crystal	space group	system	method	remark	result	lab value
Hf<sub>3</sub>Sr<sub>2</sub>BaO<sub>9</sub>	P4/mmm	-	SevenNet-l3i5 (machine-learned potential)	-	shear modulus (Hill average) 96.60 GPa; Young's modulus (Hill average) 241.7 GPa; elastic constant C11 327.6 GPa; elastic constant C12 79.82 GPa; elastic constant C13 78.38 GPa; elastic constant C33 326.9 GPa	-
InGa<sub>2</sub>Sb<sub>3</sub>	P3m1	-	PBE+D3(BJ)	-	computed band gap 0.00 eV	-
Pt<sub>3</sub>Mg<sub>2</sub>O<sub>8</sub>	P6<sub>3</sub>mc	-	PET-OMAD-S (machine-learned potential)	-	bulk modulus 135 GPa	-
1T-HfS2	P-3m1	-0.5% biaxial strain in the (0001) plane	DFT-LDA	-	volume 20.5 Å³ per atom	-
monoclinic GaAlO<sub>3</sub>	C2/m	-	MACE-MPA-0 (machine-learned potential)	-	volume 10.2 Å³ per atom	-
SrC<sub>2</sub>-II	C2/c	-3% uniaxial strain along [001]	MACE-MPA-0+D3(BJ) (machine-learned potential)	-	volume 18.6 Å³ per atom	unstrained SrC2 (C2/c): volume = 19.25 Å³/atom (diffraction)
ordered PdGe<sub>0.5</sub>Si<sub>0.5</sub>	Pmc2<sub>1</sub>	+2.25% shear strain between [001] and [010]	DFT (PBEsol)	-	computed band gap 0.00 eV	-
Zr<sub>2</sub>GeSiTe<sub>8</sub>	Pmmm	-	r2SCAN+rVV10	-	density of states within about 0.4 eV of the Fermi level 0.572 states/eV per atom	-
rhombohedral TiBaO<sub>3</sub>	R3m	+3% biaxial strain in the (0001) plane	PBE0	-	computed band gap 4.88 eV	unstrained TiBaO3 (tetragonal, P4mm): band gap = 3.2 eV (approximate)
C15 Al<sub>2</sub>Sc	-	-	PET-OMat-S (machine-learned potential)	without LO-TO splitting	highest zone-center phonon frequency 461 cm⁻¹	-
ordered Al<sub>0.5</sub>In<sub>0.5</sub>N	R-3m	-	LAK	-	computed band gap 2.37 eV	Al0.5In0.5N (alloy, wurtzite, P63mc): optical gap = 2.56 eV (film, sputtered on sapphire, degenerate n-type 10^20-10^21 cm-3, Burstein-Moss shifted)
PbHfO3	P4mm	-	SevenNet-0 (machine-learned potential)	-	formation energy -2.61 eV per atom	-
In3P2As	P-3m1	-	DFT (PBEsol)	-	volume 21.1 Å³ per atom	-
RuNiGe4	R-3m	-	DFT (PBE)	-	density 7.516 g/cm³; mean distance to the nearest neighbour 2.503 Å; lattice constant a 4.112 Å; lattice constant c 20.38 Å; mean distance from the Ge site to its 10 nearest neighbours 2.763 Å	-
Se	P21/c	-	rev-vdW-DF2	-	computed band gap 0.99 eV	band gap = 1.74 eV (β)
cristobalite-type BAsO<sub>4</sub>	-	+3% biaxial strain in the (001) plane	HSE06@PBE	-	computed smallest direct gap 6.639 eV	-